| Compound | Space group | Case | Functional | Remark | Maximum zone-center phonon frequency (no LO-TO splitting) [cm-1] | experiment |
|---|---|---|---|---|---|---|
| ZrRhPdAu | #47 | +0.8% uniaxial strain along [010] | r²SCAN | without LO-TO splitting | 193 | - |
| TlSe-type InGaTe2 | - | - | PET-MAD-S 1.6 (machine-learned potential) | without LO-TO splitting | 229 | - |
| Ba2MoCuN | P4/mmm | - | MACE-MPA-0 (machine-learned potential) | without LO-TO splitting | 466 | - |
| Mg6TiO8 | Fm-3m | -0.75% uniaxial strain along [001] | rigid-ion Morse (force field) | without LO-TO splitting | 782 | - |
| cadmium telluride | - | - | LDA | without LO-TO splitting | 154 | highest zone-centre phonon 141 cm⁻¹ (Raman scattering) |
| MgCd2S2Se | #44 | at 1 GPa | GGA-PBEsol | without LO-TO splitting | 343 | - |
| Fe7Pd | #166 | - | r²SCAN | without LO-TO splitting | 288 | - |
| HfPtSi | #216 | at 5 GPa | GGA-PBEsol | without LO-TO splitting | 278 | - |